Cd6TiO8 (space group Fm-3m), at a pressure of 2 GPa / DFT (r2SCAN) / calculated band gap: 0.81 eV
ScAgSe2 (space group P-3m1) / DFT (r2SCAN) / volume: 21.8 Å³/atom
Ti6W5Ru (space group Immm) / hybrid DFT (HSE06) / calculated band gap: 0.00 eV
MoW2S4Se2 (space group P-3m1) / MS1 / density of states within about 0.2 eV of the Fermi level: 0.378 states/eV per atom
SrTiO3 (strontium titanium oxide) (space group I4/m) / DFT (PBEsol) / volume: 13.9 Å³/atom; vs experiment: SrTiO3 (Pm-3m): volume 11.85 Å³/atom (diffraction)
Hf2VSe4Te2 (space group P3m1) / rev-vdW-DF2 / net magnetic moment: 0.10 μB/atom
PbZn7O8 (space group P3m1), +3% biaxial strain in the (0001) plane / DFT (r2SCAN) / volume: 13.2 Å³/atom
W5Se2 (space group I4/mmm) / optPBE-vdW / formation energy: 0.07 eV/atom
Hf3C2N (space group P-3m1) / DFT (r2SCAN) (remark: without LO-TO splitting) / highest zone-center phonon frequency: 660 cm-1
KAlTe2 (space group P4_2/m), ε_biax = +3% in the (001) plane, all other strains zero / SOGGA / hole mass (harmonic mean over directions): 0.900 m_e / energy relative to the unstrained cell: 2.897 meV/atom / mean in-plane stress, positive in tension: 0.319 GPa
Y3ScIn4O12 (space group Pm) / DFT (PBEsol) (remark: without LO-TO splitting) / highest zone-center phonon frequency: 610 cm-1
Heusler TiCo2Sn, biaxially strained by +1.5% in the (110) plane / MACE-MPA-0 (machine-learned potential) / energy relative to the unstrained cell: 5.115 meV/atom / mean in-plane stress, positive in tension: 3.813 GPa
Au2AsSe (space group R-3m) / DFT (PBEsol) / formation energy: 0.06 eV/atom
Ti2TaW6 (space group C2/m) / PET-OMat-S (machine-learned potential) / formation energy: -0.07 eV/atom
NaTiPO5 (space group C2/c) / DFT (r2SCAN) (remark: doubtful) / mean electron effective mass: 1.78 m_e
TaRe3S5Te3 (space group P3m1) / r2SCAN+D3(BJ) / volume: 20.3 Å³/atom